DFT results

- Ru2AgCu5 (space group P4/mmm): GGA-PBEsol computed band-gap energy 0.00 eV
- Ga$_{2}$AlPAs$_{2}$ (space group I-4m2): GFN1-xTB (tight binding) G$_{H}$ 31.35 GPa, polycrystalline Young's modulus (Hill) 80.74 GPa, elastic stiffness constant C$_{11}$ 111.2 GPa, elastic stiffness constant C$_{12}$ 30.65 GPa, elastic stiffness constant C$_{13}$ 48.74 GPa, elastic stiffness constant C$_{33}$ 91.91 GPa
- Y$_{2}$Sc$_{2}$Sn$_{2}$N (space group I4/mmm): HSE mean atomic volume 22.1 Å^3/atom
- Ni5PtB6 (space group Cm): r2SCAN+rVV10 E$_{f}$ -0.11 eV atom⁻¹
- ordered Zn$_{0.6}$Hg$_{0.4}$Te (space group R3m), in the unit cell of Cd$_{3}$Hg$_{2}$Te$_{5}$: GGA-PBEsol (remark: without LO-TO splitting) top zone-centre optical mode 162 1/cm
- Ta$_{2}$Nb$_{3}$CN$_{4}$ (space group P3m1): GGA-PBEsol bulk modulus B$_{0}$ 335 GPa
- ordered Mg$_{2}$Sn$_{0.5}$Si$_{0.5}$O$_{4}$ (space group F-43m): rigid-ion Morse (force field) G$_{H}$ 57.58 GPa, polycrystalline Young's modulus (Hill) 153.1 GPa, elastic stiffness constant C$_{11}$ 202.8 GPa, elastic stiffness constant C$_{12}$ 122.7 GPa, elastic stiffness constant C$_{44}$ 73.46 GPa, ν (Hill average) 0.329
- ordered Cd$_{2}$Sn$_{0.5}$Si$_{0.5}$O$_{4}$ (space group I-4): GGA-PBEsol bulk modulus B$_{0}$ 63 GPa
- ordered In$_{0.25}$Ga$_{0.25}$Al$_{0.5}$Sb$_{0.5}$As$_{0.5}$ (space group Cm), under uniaxial strain of +3.6% in the [010] direction, other dimensions fixed: HSE mean nearest-neighbour distance 2.569 Å, shortest Sb–neighbor distance in the first coordination shell 2.644 Å, distance from antimony to the furthest atom in its first coordination sphere 2.821 Å
- ZrPdAuSn (space group F-43m), in the unit cell of ZrPdCuSn: HSE (remark: doubtful) average v$_{F}$ 8.281 10⁵ m/s
- LaRh$_{2}$Zn$_{3}$ (space group P6/mmm), uniaxial [1-100] strain of -1%: HSE computed band-gap energy 0.00 eV
- chalcopyrite BeGeAs$_{2}$: PET-OMAD-S (machine-learned potential) E$_{f}$ -0.16 eV atom⁻¹
- wurtzite SiC, (11-20) plane strained biaxially by +2.4%: Tersoff (force field) mean atomic volume 10.2 Å^3/atom [lab value: unstrained SiC (P63mc): volume 10.34 Å³/atom (diffraction)]
- KAlS2 (space group P-4m2): r2SCANh mean atomic volume 25.9 Å^3/atom
- Cd5S3Te2 (space group C2): PET-OMAD-S (machine-learned potential) bulk modulus B$_{0}$ 51 GPa
- BiSb3Se4Te2 (space group Cm): rVV10 E$_{f}$ -0.24 eV atom⁻¹